Calculated properties

zeta-Fe2N-type V2C by PBEsol => longitudinal sound velocity 8.55 km s⁻¹, transverse sound velocity 4.66 km s⁻¹, Debye temperature θ_D 704 K; vs lab value: V2C (phase not stated): Debye temperature = 490 K (calorimetric, low-temperature specific heat)
tetragonal PtHg2 [P4/mmm] by r2SCAN+D4 => longitudinal sound velocity 3.12 km s⁻¹, transverse sound velocity 1.42 km s⁻¹, Debye temperature θ_D 166 K; vs lab value: Debye temperature = 167 K (tetragonal, 199Hg Mössbauer recoil-free fraction)
hcp Lu by r2SCAN+D4 => longitudinal sound velocity 3.13 km s⁻¹, transverse sound velocity 1.92 km s⁻¹, Debye temperature θ_D 205 K; vs lab value: longitudinal speed of sound = 2.765 km/s (293 K), transverse speed of sound = 1.574 km/s (293 K), Debye temperature = 185 K (hcp)
A15 V3Ir by r2SCAN => longitudinal sound velocity 6.40 km s⁻¹, transverse sound velocity 3.55 km s⁻¹, Debye temperature θ_D 493 K; vs lab value: Debye temperature = 460 K (calorimetric, specific heat)
Ba4Au3Ge20 [Pm-3n] by LDA => longitudinal sound velocity 3.91 km s⁻¹, transverse sound velocity 1.99 km s⁻¹, Debye temperature θ_D 234 K; vs lab value: Debye temperature = 249 K (type-I clathrate, calorimetric, heat capacity)
LiCa3OsO6 [R-3c] by vdW-DF2 => longitudinal sound velocity 5.63 km s⁻¹, transverse sound velocity 3.10 km s⁻¹, Debye temperature θ_D 434 K
LaIn3 [Pm-3m] by r2SCAN+D4 => longitudinal sound velocity 3.61 km s⁻¹, transverse sound velocity 2.02 km s⁻¹, Debye temperature θ_D 224 K; vs lab value: Debye temperature = 170 K (AuCu3 type, calorimetric, fit to heat capacity over 7-300 K)
B4C [Cm] by vdW-DF3-opt2 => longitudinal sound velocity 14.1 km s⁻¹, transverse sound velocity 8.83 km s⁻¹, Debye temperature θ_D 1493 K; vs lab value: B4C (R-3m): longitudinal speed of sound = 14.03 km/s (ceramic, 298 K, ultrasonic), transverse speed of sound = 8900 m/s, or 8.9 km/s (300 K); B4C (rhombohedral, R-3m): Debye temperature = 1300 K